## MgK6Cl8 in Cmce, no. 64
r2SCAN results
density: 2.02 g cm⁻³
energy above the lowest-energy combination of other phases: 23 meV atom⁻¹
cohesive energy E_c: 3.35 eV atom⁻¹

## PtCu7 in Fm-3m
r2SCAN results
heat of formation: -0.09 eV atom⁻¹

## Mg2GeSe4 in Pnma
r2SCAN results
magnetization M: 0.00 μB/atom

## Pb15TiO17 in Pmm2
Boltzmann equation in r2SCAN+rVV10 results
average frequency-normalised phonon linewidth at 300 K (Boltzmann transport, r2SCAN): 3.18 %
r²SCAN+rVV10 κ_l,avg at T = 300 K: 3.68 W m⁻¹ K⁻¹

## AlLa3 in Pm-3m, no. 221
r2SCAN+rVV10 results
average volume per atom: 30.4 A^3/atom

## LaLuO3 (lanthanum lutetium oxide) in Pnma, no. 62
r2SCAN results
bulk modulus: 155 GPa

## BeRb2I4 in P21/m, no. 11
r2SCAN+rVV10 results
heat of formation: -1.29 eV atom⁻¹

## AgSbO3 in Fd-3m
HSE06 results
calculated VBM–CBM gap: 2.11 eV
experiment: band gap = 2.3 eV (powder, spectroscopic ellipsometry)